{"compound": "hexagonal MgPd2H", "space_group": "P6_222", "method": "r2SCAN", "volumetric mass density [g/cm³]": 7.85, "atomization energy per atom [eV per atom]": 3.51, "electronic density of states at the Fermi level N(EF) [per eV per atom]": 0.19}
{"compound": "monoclinic Mn3Fe2O2F8", "space_group": "P2_1", "method": "r²SCAN+U", "volumetric mass density [g/cm³]": 4.15, "formation energy with respect to competing phases [meV/atom]": 24}
{"compound": "Cs2O", "space_group": "R-3m", "method": "PBE", "calculated smallest valence-to-conduction band separation at the same k-point [eV]": 0.99, "lab value": "smallest direct gap = 2.2 eV (powder, 4.2 K, optical absorption)"}
{"compound": "CsRuWO6", "space_group": "Imma", "method": "r2SCAN", "volumetric mass density [g/cm³]": 6.37, "atomization energy per atom [eV per atom]": 5.44}
{"compound": "tetragonal NaIn2PS2", "space_group": "I-4m2", "system": "compare: mixture", "method": "PBEsol", "volume V from the PBE functional revised for solids (PBEsol) [Å3/atom]": 26.25, "E_f (PBEsol) [eV per atom]": -0.623}
{"compound": "monoclinic K2BiBS4", "space_group": "P2_1/m", "method": "HSE06", "calculated smallest valence-to-conduction band separation at the same k-point [eV]": 2.69}
{"compound": "tetragonal Tl2PbOF2", "space_group": "P4/nmm", "method": "r²SCAN+rVV10", "volumetric mass density [g/cm³]": 8.83, "formation energy with respect to competing phases [meV/atom]": 16, "atomization energy per atom [eV per atom]": 3.74}
{"compound": "monoclinic Rb2Ga2SeS3", "space_group": "Cm", "method": "DD-r²SCANH with spin-orbit coupling", "DD-r²SCANH direct–fundamental gap difference Eg,dir − Eg [eV]": 0.00}
{"compound": "double perovskite LiBa2OsO6", "method": "r2SCAN", "O2 release energy [eV per molecule]": 4.91, "mass loss as O2 in the first decomposition step [%]": 9.9}
{"compound": "hexagonal LaNi3Si2", "space_group": "P6/mmm", "method": "r2SCAN", "net magnetization [Bohr magnetons per atom]": 0.00}
{"compound": "trigonal ArW2Te4", "space_group": "P-3m1", "method": "r²SCAN+rVV10", "average volume per atom [Å3/atom]": 27.4}
{"compound": "monoclinic LiAc2TaO6", "space_group": "P2_1/c", "method": "r2SCAN", "net magnetization [Bohr magnetons per atom]": 0.00}
{"compound": "hexagonal KVCl3", "space_group": "P6_3/mmc", "method": "r²SCAN+U+rVV10", "volumetric mass density [g/cm³]": 2.68, "formation energy with respect to competing phases [meV/atom]": 11}
{"compound": "cubic RbPtBi", "space_group": "P2_13", "method": "PBEsol", "volumetric mass density [g/cm³]": 8.25, "electronic density of states at the Fermi level N(EF) [per eV per atom]": 0.22}
{"compound": "tetragonal KCuF4", "space_group": "P4/mbm", "method": "r2SCAN", "average volume per atom [Å3/atom]": 13.7}
{"compound": "CsTlBe2V2O8", "space_group": "P-3m1", "method": "r²SCAN+rVV10", "calculated smallest valence-to-conduction band separation at the same k-point [eV]": 3.59}
{"compound": "cubic Laves phase Au2Bi", "method": "r2SCAN", "elastic shear modulus [GPa]": 23, "Young's modulus E [GPa]": 65}
{"compound": "cubic LuMgRhSn", "space_group": "F-43m", "method": "PBE", "average volume per atom [Å3/atom]": 20.2}
{"compound": "1144-type KCaFe4As4", "method": "r²SCAN+rVV10", "volumetric mass density [g/cm³]": 5.10, "formation energy with respect to competing phases [meV/atom]": 4, "atomization energy per atom [eV per atom]": 3.97, "electronic density of states at the Fermi level N(EF) [per eV per atom]": 0.56}
{"compound": "cubic MnOsSi2", "space_group": "Fm-3m", "method": "r2SCAN", "average volume per atom [Å3/atom]": 11.8}
{"compound": "rock-salt CoO", "space_group": "Fm-3m", "method": "HSE06", "average volume per atom [Å3/atom]": 9.6, "lab value": "volume = 9.65 Å³/atom (diffraction)"}
{"compound": "tetragonal Ce2In4SnBi", "space_group": "I4/mmm", "method": "r2SCAN", "enthalpy of formation [eV per atom]": -0.57}
{"compound": "rhombohedral NiTcF6", "space_group": "R-3", "method": "r²SCAN+U", "largest site-resolved magnetic moment [μ_B]": 1.74, "magnetization [T]": 0.12, "energetic preference for ferromagnetism over the lowest-lying alternative ordering [meV per magnetic atom]": -25.5}
{"compound": "trigonal NaMnCrCl6", "space_group": "P-31c", "method": "PBE", "volumetric mass density [g/cm³]": 2.86, "formation energy with respect to competing phases [meV/atom]": 87, "atomization energy per atom [eV per atom]": 3.19}